In experiments on PbWO4 (I41/a), a = 5.465, c = 12.048 Å (290 K, diffraction). According to vdW-DF3-opt2, scheelite-type PbWO₄ has a lattice parameter along the a axis of 5.483 Å and a c-axis length of 12.041 Å. Experimentally, TbN (Fm-3m) has a = 4.922 Å (powder). At the r2SCAN0 level, rock-salt TbN shows a lattice parameter along the a axis of 4.915 Å. Experimentally, MnFe2O4 (Fd-3m) has a = 8.51 Å. According to optB86b-vdW, spinel MnFe₂O₄ (Fd-3m, cubic) has a lattice parameter along the a axis of 8.380 Å. At the HSEsol level, Pt (Fm-3m) shows a spin magnetic moment μS on the platinum atom of 0.56 μ_B. Experiment gives CrP4 (C2/c) a = 5.192, b = 10.761, c = 5.77 Å (powder X-ray diffraction, on the paper's own axes). According to r2SCAN+D4, CrP4 (C2/c) has a lattice parameter along the a axis of 5.170 Å, a b of 10.788 Å, a c-axis length of 5.863 Å and a crystallographic angle β of 111.01 deg. When ZnSnP2 (I-42d) is measured, a = 5.65, c = 11.3 Å. At the AM05 level, chalcopyrite ZnSnP2 (I-42d) shows a lattice parameter along the a axis of 5.629 Å and a c-axis length of 11.293 Å. At the B3LYP level, green phase BaGd₂CuO₅ (remark: in its own antiferromagnetic order) shows a magnetic moment per atom of 0.00 Bohr magnetons per atom. Experiment gives Ti (P63/mmc) a = 2.95, c = 4.67 Å (hcp). According to r²SCAN, α-Ti has a c-axis length of 4.637 Å. Experimentally, PbS (Fm-3m) has a = 5.94 Å (295 K, synchrotron X-ray powder diffraction). According to MS2, galena (PbS) (Fm-3m) has a lattice parameter along the a axis of 5.938 Å. At the PBEsol level, Ca2Ta2O7 (C2) shows a high-frequency dielectric constant of 4.72. According to PBE0, GdAlO₃ perovskite (remark: in its own antiferromagnetic order) has a magnetic moment per atom of 0.00 Bohr magnetons per atom. When AgAlSe2 (I-42d) is measured, the volume is 23.83 Å³/atom (diffraction). According to vdW-DF3-opt2, chalcopyrite AgAlSe₂ has a mean atomic volume of 24.6 Å3/atom.